Computed values

1. Cu2 Nd1 O2 Pr1 S2 (space group P4mm): HSE06 (remark: 4f levels left out) calculated E_g (direct) 2.88 eV
2. Cs1 Li1 Mg1 Po2 (space group I-4m2): HSE06 calculated E_g (direct) 2.31 eV, calculated band gap including spin-orbit coupling 1.55 eV, calculated minimum direct band gap with spin-orbit coupling 1.55 eV
3. alpha-CrO(OH) (space group R3m): HSE06 calculated E_g (direct) 4.63 eV
4. Al1 F5 Pb1 (space group I4/m): HSE06 calculated E_g (direct) 7.01 eV, calculated band gap including spin-orbit coupling 6.31 eV, calculated minimum direct band gap with spin-orbit coupling 6.46 eV
5. S2 Sc1 Tl1 (space group P6_3/mmc): GW (G0W0 from r²SCAN) calculated E_g (direct) 3.14 eV, quasiparticle renormalization factor Z at the VBM 0.77, quasi-particle pole strength at the conduction band bottom 0.80, calculated band gap including spin-orbit coupling 1.66 eV, calculated minimum direct band gap with spin-orbit coupling 3.12 eV [expt.: band gap 1.51 eV (optical)]
6. Fe1 O14 P4 V1 (space group P1): HSE06 calculated E_g (direct) 2.34 eV
7. CaH4As2O8 (space group P-1): r²SCAN calculated E_g (direct) 4.90 eV
8. Ge1 Sb2 Se4 (space group R3m): GW (G0W0 from HSE06) calculated E_g (direct) 0.49 eV, quasiparticle renormalization factor Z at the VBM 0.77, quasi-particle pole strength at the conduction band bottom 0.78
9. CsY(CO3)2 (space group C2/c): r²SCAN calculated E_g (direct) 4.86 eV
10. (C6H10O4N2)Cl2 (space group P-1): r²SCAN+rVV10 calculated E_g (direct) 3.59 eV
11. C9H14Cl4 (space group P-1): HSE06 calculated E_g (direct) 6.00 eV, calculated band gap including spin-orbit coupling 5.98 eV
12. Mg3TeO6 (space group P21/c): HSE06 calculated E_g (direct) 5.25 eV, calculated band gap including spin-orbit coupling 5.13 eV, calculated minimum direct band gap with spin-orbit coupling 5.26 eV
13. K3 Np2 O9 Sr1 (space group P3m1): r²SCAN+U calculated E_g (direct) 1.52 eV, calculated band gap including spin-orbit coupling 1.04 eV
14. Am1 Bi1 Ca1 O6 Sr1 (space group P-1): r²SCAN calculated E_g (direct) 1.04 eV, calculated band gap including spin-orbit coupling 0.95 eV
15. Ac1 H1 S1 (space group P6_3/mmc): r²SCAN calculated E_g (direct) 3.13 eV, calculated band gap including spin-orbit coupling 2.83 eV
16. Br2 Pd1 S1 (space group P-1): HSE06 calculated E_g (direct) 2.35 eV, calculated band gap including spin-orbit coupling 2.13 eV